Computed values

Q: What does HSE06 give for LuFCl$_2$ (space group C2/c, monoclinic)?
A: The formation energy per atom is -2.99 eV per atom.

Task: estimate the PBEsol result for Bi$_2$YLa (space group R-3m, rhombohedral).
Answer: stiffness matrix element C13 44.21 GPa, stiffness matrix element C33 79.19 GPa, stiffness matrix element C44 46.79 GPa, Hill-averaged Poisson ratio 0.273, polycrystalline P-wave velocity 3.423 km s⁻¹ and polycrystalline transverse sound velocity 1.912 km s⁻¹

Task: estimate the r2SCAN result for GaS (space group Pnnm, orthorhombic) (uniaxial strain ε = -1% along [100]).
Answer: static relative permittivity 10.2
Experimentally, unstrained GaS (P63/mmc) has a static permittivity of 8.63 (average over crystal directions).

Task: estimate the r2SCANh result for BaSiF6 (space group R-3m).
Answer: theoretical bandgap energy 9.75 eV